Computed values

| formula | space group | system | experiment | theory | volume [Å³ per atom] |
|---|---|---|---|---|---|
| tetragonal As2 Cs1 Mg4 P1 | P4/mmm | biaxial ε$_{∥}$ = -1%, (100) plane | - | HSE06 hybrid DFT | 26.0 |
| rhombohedral S2 Zr1 | R$\bar{3}$m | biaxial ε$_{∥}$ = -1%, (0001) plane | - | PET-OMAD-S+D3(BJ) (machine-learned potential) | 20.3 |
| cubic P1 Sc4 Se3 | Pm$\bar{3}$m | - | - | TM | 19.6 |
| tetragonal Au1 Zr1 | P4/nmm | - | - | r2SCAN meta-GGA | 19.9 |
| γ-FeSi$_{2}$ | - | biaxial ε$_{∥}$ = +1.2%, (001) plane | unstrained FeSi2 (P4/mmm): volume 12.88 Å³/atom (diffraction) | MS2 | 12.9 |
| orthorhombic Ba1 Bi2 Ca1 I2 O4 | Amm2 | - | - | GGA-PBEsol | 22.8 |
| InGaO3 | R3c | +1.5% biaxial strain in the (0001) plane | unstrained InGaO3 (P63/mmc): volume 11.42 Å³/atom (diffraction) | PET-MAD-S 1.6 (machine-learned potential) | 11.2 |
| orthorhombic Hf2 N3 W1 | Immm | - | - | r2SCAN meta-GGA | 11.1 |
| rhombohedral B1 In3 P1 Sb3 | R3m | - | - | SG4 | 27.7 |
| Cd2Hg2Se3Te | R3m | - | - | r2SCAN meta-GGA | 30.7 |
| Sc6WO12 | R-3 | - | volume 11.64 Å³/atom (diffraction) | r2SCAN meta-GGA | 11.3 |
| orthorhombic O2 Sr1 Zn1 | Pnma | pressure: 12 GPa | O2 Sr1 Zn1 (Pnma) at ambient pressure: volume 13.90 Å³/atom (diffraction) | r2SCAN meta-GGA | 12.2 |
| tetragonal As3 Ga2 In1 | I$\bar{4}$m2 | - | - | BLYP | 27.5 |
| tetragonal Ba1 Ge1 Mg1 | P4/nmm | - | volume 28.42 Å³/atom (diffraction) | MACE-MPA-0 (machine-learned potential) | 29.2 |
| Ti3Cu4Sn2 | P-62m | - | - | optB88-vdW | 16.2 |
| orthorhombic Sn1 Zn2 Zr2 | Cmmm | - | - | vdW-DF3-opt1 | 18.4 |